Simulation summary

HSE gives orthorhombic CsAlH2 (Cmcm) a calculated band gap of 1.43 eV.

BEEF-vdW gives the point defect Ga_Zn (4-fold site) in monoclinic Ba2Zn3In2 (C2/m) (on 1 of 12 sublattice sites) a D(E) averaged from about 0.4 eV below to about 0.4 eV above EF of 0.714 states/eV per atom.

HSE gives ScZrZn2 (Fm-3m) a calculated band gap of 0.00 eV.

r²SCAN gives the (11-20) facet of trigonal Cd2ZnSe3 (P3m1) (film 6.3 angstroms in thickness) a calculated direct band gap of 2.010 eV. As measured, bulk Cd2ZnSe3 (alloy, P63mc) has a band gap of 1.99 eV (295 K, photoluminescence).

rVV10 predicts that the point defect As_Te (site 1 of 2) in trigonal Hf5S2Se6Te2 (P3m1) (on 1 of 6 sublattice sites) has a D(E) averaged from about 0.4 eV below to about 0.4 eV above EF of 0.180 states/eV per atom.

GGA-PBEsol predicts that anti-K2NiF4-type Ca4As2O has a direction-averaged hole mass mh (harmonic mean) of 0.430 m0.

optB88-vdW gives a neutral S vacancy (site 2 of 3) in In2Ga2S5Se (C2) (30-atom cell, from the pure elements) (remark: doubtful: it includes the strain energy of another functional's geometry) a formation enthalpy of 2.80 eV.

HSE gives the (001) facet of monoclinic CoPdNi (C2/m) (film 10.1 angstroms in thickness) a magnetic moment of 1.13 μB/atom.

HSE03 gives the point defect S_i[0] in monoclinic HgZnS2 (Pm) (simulation box of 24 atoms) a calculated largest Eg near the Fermi energy of 1.207 eV and a calculated gap between the highest occupied and lowest unoccupied levels of 1.207 eV.

PET-OMAD-S (machine-learned potential) gives rhombohedral In3Al2P4Sb (R3m) a VRH shear modulus G of 30.46 GPa, an isotropic Young's modulus in the Voigt–Reuss–Hill (VRH) scheme of 78.70 GPa, an elastic stiffness constant C11 of 108.1 GPa, an elastic stiffness constant C12 of 41.94 GPa, an elastic stiffness constant C13 of 36.32 GPa and an elastic stiffness constant C33 of 121.6 GPa.

GGA-PBEsol predicts that a (110) film of Mg4ZnGa (about 12 Å thick, with In for the outermost Ga) (remark: doubtful) has a D(E) averaged from about 0.2 eV below to about 0.2 eV above EF of 0.467 states/eV per atom.

HSE predicts that the point defect Pb_Te[0] (site 4 of 4) in triclinic Pb6SSeTe4 (P1) (simulation box of 36 atoms) has a calculated gap between the highest occupied and lowest unoccupied levels of 0.000 eV.

optB88-vdW predicts that the point defect Y_Mg[0] (next to 10 Mg and 2 Y) in hexagonal Mg14YSn (P-6m2) (32-atom cell, μi = μi(pure element)) (remark: doubtful: it includes the strain energy of another functional's geometry) has a formation enthalpy of 0.17 eV.

HSE12 gives trigonal Mg2VI6 (P-31m) a highest spin magnetic moment among all atomic sites of 2.685 Bohr magnetons.

GGA-PBEsol gives monoclinic La2Ru2Ga2C (C2/m) an E_f of -0.50 eV per atom.

r²SCAN gives the (100) surface of CaScTaIr2 (I-4m2) (6.5 Å film) a calculated band gap of 0.00 eV.

HSE gives the (11-20) facet of rhombohedral Co2NiCu (R3m) (film 4.9 angstroms in thickness) a magnetic moment of 1.26 μB/atom.

HSE predicts that Al substituting for Pb (site 1 of 3) in SrPb3Ti4O12 (Amm2) (1 in 6) (remark: doubtful: it includes the strain energy of another functional's geometry) has a substitution energy of -1.40 eV.

r²SCAN gives monoclinic Sc4CNS2 (P2/m) a D(E) averaged from about 0.4 eV below to about 0.4 eV above EF of 0.250 states/eV per atom.

optB88-vdW predicts that a neutral S vacancy in BaSO4 (Pnma) (48-atom cell) has a total spin moment ms of the cell of 6 Bohr magnetons and a highest spin magnetic moment among all atomic sites of 1.538 Bohr magnetons.

HSE predicts that rhombohedral K4MnBr6 (R-3c) has a calculated largest Eg near the Fermi energy of 4.500 eV, a calculated gap between the highest occupied and lowest unoccupied levels of 4.500 eV and a highest spin magnetic moment among all atomic sites of 4.674 Bohr magnetons.

SevenNet-l3i5+D3(BJ) (machine-learned potential) predicts that the point defect F_i[0] in orthorhombic CdZnO2 (Cmmm) (32-atom cell, μi = μi(pure element)) has a formation enthalpy of -2.04 eV.

HSEsol predicts that an isolated sheet of matlockite-type PbFI (2 layers thick) has a calculated direct band gap of 2.811 eV.

HSE predicts that an isolated sheet of ZrBrCl (remark: doubtful) has an E_vac − E_VBM of 4.34 eV.

GGA-PBEsol predicts that Pt substituting for Ni (site 3 of 3) in MoNi5 (Cmmm) (1 in 30) has a substitution energy of -0.35 eV.

PBEsol+DMFT gives W substituting for Ca in CaCuO2 (P4/mmm) (25% W) a largest paramagnetic-state d-shell local moment at long times of 0.000 Bohr magnetons and a largest equal-time local magnetic moment of any d shell of 0.258 Bohr magnetons.

r²SCAN+D3(BJ) predicts that tetragonal Ga3As2Sb (P-4m2) has a calculated largest Eg near the Fermi energy of 0.393 eV and a calculated gap between the highest occupied and lowest unoccupied levels of 0.393 eV.

r²SCAN gives the point defect O_N (site 6 of 6) in monoclinic In5GaN6 (Cm) (with 16.7% oxygen) a cell length a of 12.96 Å, a unit-cell edge length b of 3.504 Å, a c lattice constant of 8.271 Å, a mean dopant-site bond length (CN = 4) of 2.176 Å and a lattice volume change on a per-atom basis of 1.979 %.

r²SCAN gives the point defect v_In[0] (site 2 of 2) in tetragonal MnPt12In3 (P4/mmm) (32-atom cell, μi = μi(pure element)) (remark: doubtful: it includes the strain energy of another functional's geometry) a formation enthalpy of 2.48 eV.

HSE gives the (100) surface of Cd4HgS4Se (Imm2) (8.3 Å film) an E_vac − E_VBM of 6.29 eV.

HSE gives a neutral Pd-on-V antisite (site 2 of 7) in V13Pd3 (Amm2) (32-atom cell, Pd-rich) (remark: doubtful: it includes the strain energy of another functional's geometry) a formation enthalpy of -0.93 eV.

HSE predicts that the point defect Sc_Pt[0] in rhombohedral Sc4Pt2AgZn (R-3m) (32-atom cell, μi = μi(pure element)) (remark: doubtful: it includes the strain energy of another functional's geometry) has a formation enthalpy of 3.89 eV.